Calculated properties

Compound; Space group; Theory; Result; experiment
C18H9N5; P-1, No. 2; r2SCAN + SOC; "spin-orbit-induced spin splitting in the valence band 0.00 meV; valence-band spin-splitting coefficient α 0.00 eV Å; SOC-induced conduction-band spin splitting 0.00 meV; spin-splitting parameter α of the conduction band 0.00 eV Å"; -
Ti3TaN; C2/m, No. 12; r²SCAN; "elastic constant C11 277 GPa; elastic constant C12 139 GPa; elastic constant C13 103 GPa; elastic constant C22 272 GPa; elastic constant C23 145 GPa; elastic constant C33 247 GPa"; -
K5Zr2F13; C2/m, No. 12; r²SCAN; "me* (3° from [001]) 5.3 m_0; electron effective mass along b 19 m_0; electron effective mass m* along a direction tilted 3° from the reciprocal axis a* 22 m_0"; -
La2YSe4; Cmcm; r2SCAN+rVV10; "reflectivity at 450 nm 23 %; reflectivity at 550 nm 20 %; reflectivity at 633 nm 18 %; reflectivity at 650 nm 18 %"; -
Zr4Fe4Si7; I4/mmm, No. 139; r²SCAN; "average Zr Bader charge 1.40 e; average Fe Bader charge -0.27 e; average Si Bader charge -0.64 e"; -
K2Ce(PO4)2; I4_1/amd, No. 141; r²SCAN; "3p-projected electron count per P site in the occupied bands 1.0; normalized first moment of the occupied P 3p projected density of states about the VBM -4.63 eV; 2p-projected electron count per O site in the occupied bands 4.9; normalized first moment of the occupied O 2p projected density of states about the VBM -2.36 eV"; -
GaSbO3; R-3, No. 148; r2SCAN+rVV10; B0 46 GPa; -
Ti4GeAsN2; P-6m2, No. 187; r²SCAN; "lightness (L*) 79; a* coordinate in CIELAB color space 1; yellowness (b*) 2; colour coordinate C* (CIELAB) 2"; -
ScHfRuRh; F-43m, No. 216; r²SCAN; "elastic constant C11 319 GPa; elastic constant C12 109 GPa; elastic constant C44 72.0 GPa"; -
Zr8Ag; I4/mmm, No. 139; r²SCAN; "mean Zr Bader volume 21.9 Å3; mean Ag Bader volume 25.6 Å3"; -
Ca5VO6; C2/m, No. 12; r2SCAN+U; B0 125 GPa; -
Sr2In; Pnma, No. 62; r²SCAN; "spectral width of the indefinite-permittivity range 0.00 eV; mean imaginary dielectric constant ε₂ due to interband transitions at wavelengths of 800 to 2500 nm 24"; -
K2Ni3S4; Fddd, No. 70; r²SCAN; "slope of Eg versus pressure -6.6 meV/GPa; calculated change in band gap per unit volumetric strain 0.17 eV; calculated logarithmic volume derivative of the minimum direct bandgap 0.13 eV; B 26.1 GPa"; -
TlAgReCl6; P-31c; r2SCAN+rVV10; net spin moment 0.0 μ_B/atom; -
PdPtZnAl; F-43m; r²SCAN; "3p-projected electron count per Al site in the occupied bands 2.5; barycentre of the filled part of the Al 3p band referenced to the Fermi energy -4.44 eV"; -
Ca3EuPt2Si6; P6/mmm; r²SCAN; "3d-projected local density of states at the Fermi level per eV per calcium atom 0.13; 5d-projected local density of states at the Fermi level per eV per europium atom 0.16; 4f-projected local density of states at the Fermi level per eV per europium atom 0.72; 5d-projected local density of states at the Fermi level per eV per platinum atom 0.099; 3p-projected local density of states at the Fermi level per eV per silicon atom 0.19"; -
Y2PdCuAl4; Amm2, No. 38; r²SCAN; "electric field gradient (EFG) Vzz at palladium nuclei 5.27 ×10²¹ V/m²; Pd-site field-gradient asymmetry parameter 0.06; Pd quadrupolar coupling magnitude 84.1 MHz; position of the highest-frequency peak in the palladium NQR spectrum 25.2 MHz; electric field gradient (EFG) Vzz at copper nuclei 2.61 ×10²¹ V/m²; Cu-site field-gradient asymmetry parameter 0.35"; -
Ca2Pd3Ga4; Cmce, No. 64; r²SCAN; "mean Ca Bader volume 13.6 Å3; mean Pd Bader volume 21.8 Å3; mean Ga Bader volume 18.1 Å3"; -
TaNb2Fe5B2; P4/mbm; r²SCAN; net spin moment 0.0 μ_B/atom; -
Co(BF4)F; C2/c, No. 15; r2SCAN+U; net spin moment 0.0 μ_B/atom; -
Bi2AsS2; C2/m, No. 12; r2SCAN + SOC; "spin-orbit-induced spin splitting in the valence band 0.00 meV; valence-band spin-splitting coefficient α 0.00 eV Å; SOC-induced conduction-band spin splitting 0.00 meV; spin-splitting parameter α of the conduction band 0.00 eV Å"; -
Fe2Ni9Sn; P4/mmm, No. 123; r²SCAN; "plasma frequency 4.30 eV; rms band velocity at the Fermi level 3.92 ×10⁵ m/s; ρλ 14.9 ×10⁻¹⁶ Ω m²; lowest plasma frequency ωp 3.78 eV; maximum plasma frequency 4.53 eV; ρλ product along the best axis 13.2 ×10⁻¹⁶ Ω m²"; -
Na2CuMnBr6; P1, No. 1; r2SCAN+U+rVV10; "electron effective mass for density of states calculations 6.7 m_0; NC (300 K) 4.4e+20 cm^-3; separation between the lowest conduction band and the next one of the same spin 0.11 eV; energy distance to the bottom of the conduction band of opposite spin 3.39 eV; hole mass 9.5 m_0; mh* (DOS) 4.4 m_0"; -
NiZnGa4; I4/mcm; r²SCAN; "lightness (L*) 85; a* coordinate in CIELAB color space 0.00; yellowness (b*) -2; colour coordinate C* (CIELAB) 2"; -
Ca2TiPd3As4; P-4m2; r²SCAN; "net magnetization 0.013 T; spin polarization at EF 45 %"; -
FePd4Pt4; I4/mmm, No. 139; r²SCAN; net spin moment 0.8 μ_B/atom; -
CsBaVS4; Pnma, No. 62; r2SCAN+rVV10; volume 29 Å^3/atom; -
Cs2PdH4F10; P21/c; r2SCAN shifted to the HSE06 gap; "direct absorption edge (α = 1 μm⁻¹) 4.73 eV; calculated onset–gap separation (E_onset − E_gap) 0.32 eV; direct absorption edge (α = 10 μm⁻¹) 5.96 eV; direct-transition absorption coefficient α(589 nm) 0.00 per μm; ideal solar cell efficiency for a 0.5 μm thick absorber with direct absorption only 0.0 %"; -
AuAsO4; C2/c, No. 15; r²SCAN; "bulk-to-shear modulus ratio 1.81; vl 2.85 km/s; shear wave velocity 1.61 km/s; mean acoustic wave velocity 1.79 km/s; Debye temperature (ΘD) 214 K; κL,min 0.55 W/m-K"; -
LaAuIn3; I4mm, No. 107; r²SCAN; "elastic constant C11 102 GPa; elastic constant C12 49.2 GPa; elastic constant C13 59.9 GPa; elastic constant C33 106 GPa; elastic constant C44 33.2 GPa; elastic constant C66 35.0 GPa"; -
hexagonal caesium cadmium chloride; -; r2SCAN+rVV10; formation energy from the elements -1.9 eV atom⁻¹; formation enthalpy = -873 kJ/mol (6-layer polytype, powder, 298.1 K, solution calorimetry)
CsTlCo2Br6; C2/c, No. 15; r2SCAN+U+rVV10; calculated band-gap energy 2.4 eV; -